compound, space group, system, theory, remark, volume [Å³/atom], measured
MoSi2-type AlAu2, "I4/mmm, No. 139", -, PBEsol, -, 16.1, -
wurtzite GeC, P63mc, -, MACE-MPA-0 (machine-learned potential), -, 12.4, -
Na6AsPO8, P23, -, PBEsol, -, 13.5, -
BaPb3, "Pm-3m, No. 221", -, PBEsol, -, 31.7, -
In2NAs, "Pm, No. 6", -, PBEsol, -, 21.2, -
CoMn3Te4, "P-3m1, No. 164", -, PBE, not the ground state, 21.3, -
2H-NbS2, -, -, r2SCAN+D3(BJ), -, 19.6, -
AlCrCSi, "R3m, No. 160", under an applied pressure of 6 GPa, PBE, -, 11.1, -
Mg2CdCaSe4, "Cm, No. 8", -, PBEsol, -, 28.6, -
Sn4GeSeTe4, "R3m, No. 160", under biaxial strain of -1.2% in the (0001) plane, PBEsol, -, 28.8, -
CuRhP, "P-62m, No. 189", -, PBE, -, 12.9, -
NiCo2Si6, "P-3m1, No. 164", -, PBEsol, -, 12.6, -
AgCu4NiSn2, "Amm2, No. 38", under biaxial strain of +0.5% in the (100) plane, MACE-MPA-0 (machine-learned potential), -, 15.1, -
ordered HgS0.5Te0.5, "R3m, No. 160", -, MACE-MPA-0 (machine-learned potential), -, 32.2, -
Pt3Ni4Ge3Si, P3m1, +0.8% biaxial strain in the (0001) plane, MACE-MPA-0 (machine-learned potential), -, 14.5, -
TaCd3, Pm-3m, -0.5% biaxial strain in the (001) plane, PBEsol, -, 18.6, -
CaTi2SnO6, "Fm-3m, No. 225", -, PBE, -, 12.0, -
zinc-blende CdSe, F-43m, -, Stillinger-Weber (force field), -, 27.7, CdSe (P63mc): volume 28.05 Å³/atom (diffraction)
NbTi2W3N6, "P3m1, No. 156", under an applied pressure of 5 GPa, r2SCAN, -, 9.9, -
ZrTi2MoN4, R3m, -, PET-MAD-S 1.6 (machine-learned potential), -, 10.3, -
berndtite (SnS2), "P-3m1, No. 164", under biaxial strain of +3% in the (0001) plane, PBE+D3(BJ), -, 23.2, -
NaGa4, I4/mmm, -2.4% biaxial strain in the (001) plane, PBE+D3(BJ), -, 18.9, unstrained NaGa4 (I4/mmm): volume 19.96 Å³/atom (diffraction)
HfPtSe4, "P2/m, No. 10", under an applied pressure of 8 GPa, optB88-vdW, -, 20.9, -
Zr2GeSiO8, I-4, -, PET-OMat-S (machine-learned potential), -, 10.4, -
Mg2Ta2VO8, "C2/c, No. 15", -, PBE+U, -, 11.7, -
ordered Ge0.75Si0.25, "Pmn2_1, No. 31", uniaxial strain ∥ [001]: -0.75%, GFN1-xTB (tight binding), -, 23.6, -
CdGa2SnO6, P-3m1, -, rev-vdW-DF2, -, 12.4, -
rock-salt MgTe, -, -, PET-OMAD-S (machine-learned potential), -, 25.7, MgTe (P63mc): volume 33.00 Å³/atom (diffraction)
Lu4Ti3O12, "R-3, No. 148", under an applied pressure of 4 GPa, rev-vdW-DF2, -, 10.8, -
monoclinic ZrO2, -, -, PBE, -, 12.0, volume 11.70 Å³/atom (diffraction)
SnSi4C5, I-4m2, -, PET-OMat-S (machine-learned potential), -, 11.5, -
spinel Co3O4, -, -, RPBE, doubtful, 9.6, "volume 9.43 Å³/atom (296 K, diffraction)"